DFT results

At the DFT (LDA) level, the (001) surface of rutile-type ZrO2 (space group P42/mnm) (8.1 Å film) shows an electron affinity of 2.51 eV. As measured, ZrO2 (phase not stated) has an electron affinity of 2.4 eV.
At the r2SCAN+rVV10 level, NbRh (space group P4/mmm) (remark: doubtful: it includes the strain energy of another functional's geometry) shows an E_f of -0.46 eV/atom.
At the DFT (PBE) level, the (010) facet of BaS₂ (space group C2/c) (7.2 Å thick) shows a calculated electronic band gap of 1.15 eV. As measured, BaS2 (C2/c) has a band gap of 2.7 eV (film, 295 K, optical transmission).
According to MACE-MPA-0+D3(BJ) (machine-learned potential), NaSbSe2 (space group C2/m) has a cell volume per atom of 25.1 A^3/atom.